AM05 run on monoclinic Ga2S3 (010) surface, 13.1 Å film (remark: doubtful: it includes the strain energy of another functional's geometry) finished: surface energy = 0.44 J/m2
PET-OMat-S (machine-learned potential) run on monoclinic Sb2SeTe2 (#6) finished: volume = 33.6 Å³/atom [lab value: Sb2SeTe2 (R-3m): volume 30.32 Å³/atom (302 K, diffraction)]
r2SCAN run on orthorhombic SnGe5 (010) surface (#44), 18.5 Å film, hydrogen-capped finished: electron affinity = 3.90 eV
PET-OMat-S (machine-learned potential) run on orthorhombic CoAuSi2 (#31) (remark: without LO-TO splitting) finished: highest zone-center phonon = 410 cm-1
WC run on tetragonal LaPtGe (#109) finished: calculated band gap = 0.00 eV [lab value: band gap 0 eV (a metal, no gap)]
revPBE run on Y4C4IBr3, two-dimensional crystal (remark: doubtful) finished: density of states within about 0.4 eV of the Fermi level = 0.235 states/eV per atom
PET-OMAD-S (machine-learned potential) run on monoclinic Pd5AuAl9 (#12), close pair finished: interaction energy of the pair (negative for attraction) = 0.090 eV
PBEsol run on hexagonal Mn3Pt (0001) surface (#194), 7.9 Å film (remark: doubtful) finished: work function = 5.35 eV
LDA run on trigonal Te (P3121), (0001) surface, 13.9 Å film finished: surface energy = 0.71 J/m2
MACE-MPA-0 (machine-learned potential) run on monoclinic Pb2SeTe (100) surface (#12), 21.7 Å film finished: surface energy = 0.24 J/m2
LDA run on M'-YTaO4 (P2/c), (010) surface, 5.5 Å film finished: ionization potential = 7.84 eV
PBE run on Co3Pd (Imm2) (remark: doubtful: it includes the strain energy of another functional's geometry) finished: formation energy = 0.09 eV/atom
r2SCAN run on monoclinic Hg2ZnSe3 (#5), Al-on-Zn substitution, 11.1% Al finished: calculated widest gap near the Fermi level = 1.170 eV, calculated gap between filled and empty levels = 0.000 eV
rev-vdW-DF2 run on hexagonal ScAuGe (#186), neutral Sc on the Ge site, 36-atom cell (remark: doubtful: the average over energy may be far from the value at the Fermi level itself, and can even change the other way) finished: density of states within about 0.4 eV of the Fermi level = 0.292 states/eV per atom
PBE run on monoclinic KMnS2 (001) surface (#15), 12.2 Å film finished: surface energy = 0.54 J/m2
LDA run on KYF4, (11-20)-oriented slab, about 8 Å thick (on the ordered crystal's own axes), with Cs for the outermost K finished: electron affinity = 1.39 eV
PBEsol run on diamond-cubic Ge (Fd-3m), In substituting for Ge, 1 in 32 finished: lattice constant a = 5.711 Å, mean distance from the doped site to its 4 nearest neighbours = 2.570 Å, change in volume per atom = 1.248 %
LDA run on Al5GaTe3Se3, sheet (remark: doubtful) finished: ionization potential = 5.59 eV
PBE run on KAlMo2O8 (P-3m1), (10-10) surface, 9.7 Å film finished: mean distance to the nearest neighbour = 1.825 Å, distance between the film's outermost nuclei = 11.38 Å, shortest distance between two atoms = 1.687 Å
PBE run on rhombohedral Zr6CN3 (#146), neutral N vacancy defect (site 1 of 3), 30-atom cell finished: mean outward shift of the defect site's first shell of neighbours = 0.067 Å, largest shift of a host atom = 0.085 Å
WC run on cubic PdSi (001) surface (#198), 4.9 Å film finished: work function = 4.70 eV
MACE-MPA-0 (machine-learned potential) run on PtNiAl2 (I4/mmm), Ga substituting for Pt, 1 in 8 (remark: doubtful: it relaxed to a cell whose proportions differ from the given one's by over 8%) finished: substitution energy = 2.61 eV
PBEsol run on orthorhombic SiGe (#45), neutral native Ge interstitial, 32-atom cell, Si-rich finished: formation energy = 2.27 eV
LDA run on tetragonal ScZn2 (001) surface (#141), 5.9 Å film finished: density of states within about 0.2 eV of the Fermi level = 0.832 states/eV per atom
PW91 run on hexagonal TaC (#186), neutral native C interstitial, 32-atom cell, C-rich (remark: doubtful: it includes the strain energy of another functional's geometry) finished: formation energy = 2.08 eV
PET-OMat-S (machine-learned potential) run on monoclinic Ru2PS2Br (#4), Te-on-Br substitution, 1 in 4 finished: substitution energy = -0.08 eV
PBE+D3(BJ) run on monoclinic CdZn5S4Se2 (#8) finished: electron effective mass = 0.14 m_e
PBEsol run on InAs, (110) film, about 9 Å thick, with N for the outermost As finished: ionization potential = 4.84 eV
r2SCAN run on A15 Nb3Sn finished: density of states within about 0.4 eV of the Fermi level = 1.123 states/eV per atom, highest zone-centre vibration of the computed cell = 200.6 cm⁻¹
r2SCAN run on trigonal GaAl2B3N6 (#156) finished: lattice constant a = 2.861 Å, lattice constant c = 14.10 Å
LDA run on WNb, (100) film, about 10 Å thick finished: density of states within about 0.2 eV of the Fermi level = 1.215 states/eV per atom
PBE0@PBE run on InSb, (110)-oriented slab, about 11 Å thick, with P for the outermost Sb finished: calculated band gap = 1.44 eV